First-principles data

When AgCr<sub>2</sub>Te<sub>4</sub> in Fd-3m is calculated with r2SCAN+rVV10 (remark: without LO-TO splitting), the highest phonon wavenumber at q = 0 (without LO–TO splitting) is 243 cm-1. We ran r²SCAN on Sr2Ag2ZrS5 in C2/m (remark: without LO-TO splitting) and found that its highest phonon wavenumber at q = 0 (without LO–TO splitting) is 335 cm-1. We ran r²SCAN on Nd<sub>2</sub>NCl<sub>3</sub> in Pbcn (remark: without LO-TO splitting) and found that its highest phonon wavenumber at q = 0 (without LO–TO splitting) is 604 cm-1. We ran r²SCAN on LiYP4O12 in C2/c (remark: without LO-TO splitting) and found that its highest phonon wavenumber at q = 0 (without LO–TO splitting) is 1324 cm-1. We ran r2SCAN+U on RbCr(C<sub>2</sub>O<sub>4</sub>)<sub>2</sub>·2H<sub>2</sub>O in C2/m (remark: without LO-TO splitting) and found that its highest phonon wavenumber at q = 0 (without LO–TO splitting) is 3206 cm-1. We ran r2SCAN+U on Sr<sub>2</sub>La<sub>3</sub>CoFe<sub>4</sub>O<sub>15</sub> in R3m (remark: has imaginary modes; without LO-TO splitting) and found that its highest phonon wavenumber at q = 0 (without LO–TO splitting) is 737 cm-1. We ran r²SCAN on Co<sub>4</sub>Ni in I4/m (remark: without LO-TO splitting) and found that its highest phonon wavenumber at q = 0 (without LO–TO splitting) is 260 cm-1. When La<sub>2</sub>CuInSe<sub>4</sub> in Cmcm is calculated with r2SCAN+rVV10 (remark: has imaginary modes; without LO-TO splitting), the highest phonon wavenumber at q = 0 (without LO–TO splitting) is 206 cm-1. When AgReO4 in I41/a is calculated with r²SCAN (remark: without LO-TO splitting), the highest phonon wavenumber at q = 0 (without LO–TO splitting) is 958 cm-1. In experiments on it, the highest zone-centre phonon is 943 cm⁻¹ (powder, Raman). When MoSi2-type TaNi<sub>2</sub> is calculated with r²SCAN (remark: has imaginary modes; without LO-TO splitting), the highest phonon wavenumber at q = 0 (without LO–TO splitting) is 258 cm-1. When trichromium dicarbide (Cr<sub>3</sub>C<sub>2</sub>) in Pnma is calculated with r²SCAN (remark: without LO-TO splitting), the highest phonon wavenumber at q = 0 (without LO–TO splitting) is 659 cm-1. When NiCrF<sub>6</sub> in R-3 is calculated with r2SCAN+U (remark: without LO-TO splitting), the highest phonon wavenumber at q = 0 (without LO–TO splitting) is 633 cm-1. When RbW3Cl9 in P-3 is calculated with r2SCAN+U (remark: without LO-TO splitting), the highest phonon wavenumber at q = 0 (without LO–TO splitting) is 334 cm-1. When Na<sub>4</sub>Al<sub>3</sub>Ge<sub>3</sub>O<sub>12</sub>Cl in P-43n is calculated with r²SCAN (remark: without LO-TO splitting), the highest phonon wavenumber at q = 0 (without LO–TO splitting) is 949 cm-1. We ran r2SCAN+U on dysprosium ferrite orthoferrite (remark: without LO-TO splitting) and found that its highest phonon wavenumber at q = 0 (without LO–TO splitting) is 654 cm-1. Experimentally, DyFeO3 (Pnma) has a highest zone-centre phonon of 639 cm⁻¹ (orthorhombic perovskite, Pnma setting, Raman measurement quoted from earlier work). We ran r2SCAN+rVV10 on BaGdAuSe3 in Cmcm (remark: without LO-TO splitting) and found that its highest phonon wavenumber at q = 0 (without LO–TO splitting) is 184 cm-1.